Simulation summary

WS2 in Pa-3, at 3 gigapascals
functional: LDA (VWN)
density of states within about 0.4 eV of the Fermi level: 1.004 states/eV per atom

Bi2P2SeTe2S3, free-standing 2D crystal
functional: PBE0@PBE
calculated band gap: 2.1 eV

MgKP in P4/nmm, biaxially strained by -1.5% in the (110) plane
functional: PET-OMat-S+D3(BJ) (machine-learned potential)
volume: 23 Å³/atom

NaBaCrF6 in P-31c
functional: PBE+U
energy of formation: -3.5 eV/atom

Ti2TaC3 in P-6m2
functional: PBEsol
energy of formation: -0.6 eV/atom

antiperovskite Ca3NBi in Pm-3m
functional: LDA
Poisson's ratio (Hill average): 0.173
longitudinal speed of sound in a polycrystal: 5.162 km/s
transverse speed of sound in a polycrystal: 3.247 km/s
elastic Debye temperature: 379.9 K

rock-salt ZrN in Fm-3m
functional: optB88-vdW
density of states within about 0.2 eV of the Fermi level: 0.341 states/eV per atom
mean Fermi velocity: 10.05 10⁵ m/s

A15 Cr3Ge, biaxially strained by +1% in the (001) plane
functional: PBE
density: 7.768 g/cm³
mean distance to the nearest neighbour: 2.364 Å
shortest distance from Cr to its first shell of neighbours: 2.279 Å
longest distance from Cr to its first shell of neighbours: 2.830 Å
strain normal to the (001) plane: -0.587 %
expt.: unstrained Cr3Ge (cubic, Pm-3n): density 7.68 g/cm³ (theoretical)

TiNbHf2O8 in P-4m2
functional: PBEsol
density: 8.325 g/cm³
mean distance to the nearest neighbour: 2.009 Å
lattice constant a: 3.507 Å
lattice constant c: 10.15 Å
mean distance from the Nb site to its 4 nearest neighbours: 1.999 Å

W2Ta2ZrHf in Pmma
functional: PET-OMAD-S (machine-learned potential)
bulk modulus: 174 GPa

RuBiO3 in R3c, -3% uniaxial strain parallel to [0001]
functional: PBEsol
mean transverse strain: 0.751 %

orthorhombic GeS, biaxially strained by -1.2% in the (100) plane
functional: revPBE
mean electron mass: 0.25 m_e

TeCr3O8 in Pm
functional: PET-OMat-S (machine-learned potential)
volume: 12 Å³/atom

Al3GaN4 in P-43m, biaxially strained by +0.8% in the (001) plane
functional: PBEsol
mean electron mass: 0.45 m_e

alpha-Ge3N4, biaxially strained by -2% in the (0001) plane
functional: r²SCAN
calculated smallest direct gap: 3.173 eV

SnI2, sheet
functional: PBEsol
ionization energy: 5.8 eV

CrMgO2 in R-3m
functional: PBEsol
remark: not the ground state
lowest optical phonon at the zone centre (negative if imaginary): 270.7 cm⁻¹

cubic perovskite CaCsBr3 in Pm-3m, at 3 gigapascals
functional: HSE06
calculated smallest direct gap: 6.042 eV

rock-salt SnTe
functional: LDA
shear modulus (Hill average): 32.89 GPa
Young's modulus (Hill average): 81.26 GPa
elastic constant C11: 148.4 GPa
elastic constant C12: 2.50 GPa
elastic constant C44: 18.02 GPa
Poisson's ratio (Hill average): 0.235
expt.: shear modulus 20.8 GPa (isotropic average of measured elastic constants), Young's modulus 51.2 GPa (ultrasonic pulse echo), C11 112.5 GPa (298 K), C12 7.5 GPa (298 K), C44 11.72 GPa (298 K), Poisson's ratio 0.3 (ultrasonic pulse echo)

PtVSe4 in P-3m1
functional: PBE+D3(BJ)
volume: 20 Å³/atom

Al4GaY3O12 in R3
functional: SevenNet-l3i5 (machine-learned potential)
energy of formation: -3.0 eV/atom

ferroelectric NbLiO3, [11-20] axis strained by +2%, remaining dimensions unchanged
functional: HSE06@PBE
calculated smallest direct gap: 5.377 eV
expt.: unstrained NbLiO3 (R3c): smallest direct gap 4.3 eV (single crystal, 298 K, direct transition)

SnK2GeCl6 in P4/mmm
functional: PBEsol
lattice constant a: 5.331 Å
lattice constant c: 10.67 Å
density: 2.641 g/cm³
mean distance to the nearest neighbour: 2.825 Å
shortest distance from Cl to its first shell of neighbours: 2.560 Å
longest distance from Cl to its first shell of neighbours: 2.773 Å

Ta2Ni in Fm-3m, +0.8% uniaxial strain parallel to [001]
functional: PBEsol
volume: 17 Å³/atom
expt.: unstrained Ta2Ni (I4/mcm): volume 15.55 Å³/atom (diffraction)